At the HSE level, cubic ytterbium(II) fluoride (temperature: 300) shows a lattice thermal conductivity along the most conductive direction at 300 K from the Boltzmann transport equation with HSE06 of 4.35 W/m·K, an average isotopically pure lattice thermal conductivity at 300 K (BTE, HSE06) of 4.36 W/m·K, a relative weight of the four-phonon channel in the scattering of phonons that carry heat, from HSE06-based Boltzmann transport at 300 K of 8.8 %, a phonon MFP at 50% of cumulative κL at 300 K from the HSE06 Boltzmann transport equation of 9.5 nm, an a-axis lattice thermal conductivity at 300 K (BTE, HSE06) of 4.35 W/m·K and a lattice contribution to the thermal conductivity along b at 300 K (Boltzmann transport, HSE06 hybrid functional) of 4.35 W/m·K. At the r²SCAN level, K3LiIrO4 [C2/c] shows a calculated density of 4.31 g cm⁻³, an energy relative to competing phases of -40 meV per atom and a crystal binding energy relative to isolated atoms of 4.03 eV/atom. According to r2SCAN+rVV10, a stannite-type Cu2HgGeTe4(112) slab has an E_surf of 0.48 J/m². According to rev-vdW-DF2, Cs2P2S6 [Immm] has a calculated band gap of 1.72 eV. According to Boltzmann transport at a constant relaxation time (r2SCAN's bands fitted to HSE06's, with spin-orbit coupling), Pb2Bi2O2S3 [C2/m] (temperature: 900, bands: hse06, doping: 19) has a thermopower at 900 K for 10¹⁹ cm⁻³ hole doping within the constant scattering time approximation of 491 μV K⁻¹, a hole conductivity effective mass at 900 K and a carrier concentration of 10¹⁹ cm⁻³ of 0.90 mₑ, a Nv*K* for 10¹⁹ holes/cm³ at T = 900 K of 2.2, a maximum p-type power factor at 900 K (τ = 10 fs) of 47.3 μW/(cm K²), a peak thermoelectric power factor (PF) for holes along the most favourable axis at 900 K with a constant relaxation time of 10 fs of 69.0 μW/(cm K²) and a ratio of the maximum p-type power factor along the best axis to the worst-axis power factor at the same carrier concentration and 900 K of 3.5. At the r²SCAN level, ZrSnSe4 [Imm2] shows a bulk modulus K of 21 GPa. According to r²SCAN, Pd4Au3 [Immm] has a formation energy of -0.08 eV/atom. According to r²SCAN, a Na3BiO4(010) slab [P2/c] has an E_surf of 0.69 J/m². At the r2SCAN+rVV10 level, Te3Se [C2/m] shows a shear modulus of 9 GPa and a modulus of elasticity of 25 GPa. At the r²SCAN level, Ba3In2P4 [C2/c] shows a mean atomic volume of 30.4 Å³ per atom. At the r²SCAN level, a pyrochlore yttrium hafnate(331) slab [Fd-3m] shows an E_surf of 1.30 J/m². According to HSE, Mg3WN4 [Pmn21] has a calculated smallest direct gap of 4.98 eV. At the r2SCAN+rVV10 level, the (11-20) surface of Cs3O [P63/mcm] shows an E_surf of 0.10 J/m². At the r²SCAN level, HfMn6Ge6 [P6/mmm] shows a bulk modulus K of 147 GPa. According to HSE, MgAl2GeN4 [Pmn21] has a calculated band gap of 4.85 eV. According to r²SCAN, MgBe3Te4 [P-43m] has a phononic thermal conductivity κph parallel to the crystallographic a axis at 300 K from the BTE at the r2SCAN level of 19.55 W/m·K, a b-axis lattice thermal conductivity at 300 K from the Boltzmann transport equation with r2SCAN of 19.55 W/m·K, a κph ∥ c (300 K, BTE, r2SCAN) of 19.55 W/m·K, a κ-weighted median phonon MFP (r2SCAN, BTE, 300 K) of 86.0 nm, an isotropic average of the lattice thermal conductivity tensor at 300 K without isotopic disorder (phonon Boltzmann equation, r2SCAN meta-GGA) of 22.11 W/m·K and a four-phonon scattering fraction for heat-carrying modes at 300 K from the Boltzmann transport equation with r2SCAN of 8.9 %. At the r2SCAN+U+rVV10 level, ilmenite-type TiSnO3 [R-3] shows a bulk modulus K of 44 GPa. Experiment gives it a bulk modulus of 23 GPa (synchrotron powder diffraction in a diamond anvil cell to 19 GPa). At the r2SCAN+rVV10, with independent particles level, CsHf2Te6 [Immm] shows an extinction coefficient κ of the film at a wavelength of 365 nm of 1.64 and a n (film, λ = 365 nm) of 3.24. According to PBE0, ordered Hf0.25Zr0.75O2 [I-42m] (remark: without LO-TO splitting) has a highest-frequency Γ mode without LO–TO splitting of 716 cm^-1. According to r²SCAN, Th6PdC4 [Cmcm] has a formation energy of -0.48 eV/atom. At the r2SCAN+rVV10 level, Sc4SbS2 [C2/m] shows a formation energy of -1.45 eV/atom. According to Meep, on r2SCAN with the gap of HSE06, Sc3IrO6 [R-3] has a polarization extinction ratio (PER) of the wire grid at 193 nm of 5.5 dB and a WGP transmission T (λ = 193 nm) of 63 %. According to r²SCAN, the (112) surface of Ho2Pt8B [Pm] has an E_surf of 1.60 J/m². At the Boltzmann equation in r2SCAN+U level, BaCuZnF7 [P21/c] (remark: without scattering by spins) shows a κL,max/κL,min at 300 K from the r²SCAN+U phonon BTE of 1.22, a minimum over directions of the lattice thermal conductivity κl at 300 K from Boltzmann transport using r2SCAN with a Hubbard U correction of 1.75 W/m·K and an average lattice thermal conductivity at 300 K (r2SCAN+U) of 1.91 W/m·K. According to r2SCAN+rVV10, Ag2HgSnSe3S [Cm] has a bulk modulus K of 41 GPa. According to r²SCAN, a RbAgPS3(100) slab [C2/m] has an E_surf of 0.15 J/m². At the r²SCAN level, MoOs2 [C2/m] shows a mean atomic volume of 14.6 Å³ per atom. At the HSE level, pseudobrookite ferric titanate shows a calculated band gap of 3.54 eV. As measured, it has a band gap of 2.3 eV (pseudobrookite, single crystal, approximate value). At the r2SCAN+U level, brannerite-type manganese metavanadate [C2/m] shows a formation energy of -2.33 eV/atom. Experimentally, it has a formation enthalpy of -477.9 kcal/mol (powder, 298.15 K, from the elements, solution calorimetry). According to r²SCAN, Sc2Se2S [Fddd] (temperature: 300) has a κph ∥ c (300 K, BTE, r2SCAN) of 4.04 W/m·K. According to Boltzmann equation in PET-OMat, on a structure that the potential relaxed and DFT didn't, LaGdO2 [R-3m] (temperature: 300) (remark: without scattering by electrons or spins; metallic, and in good metals electrons carry most of the heat; the lattice part leaves out scattering by electrons, so may be too high) has a BTE-calculated LTC along the b axis at 300 K using a machine-learning force field (MLFF) of 19.07 W/m·K and a κL along c at 300 K (MLIP-BTE) of 13.21 W/m·K. At the r2SCAN+rVV10 level, Sr2NbO4 [I4/mmm] shows a shear modulus of 71 GPa and a modulus of elasticity of 183 GPa.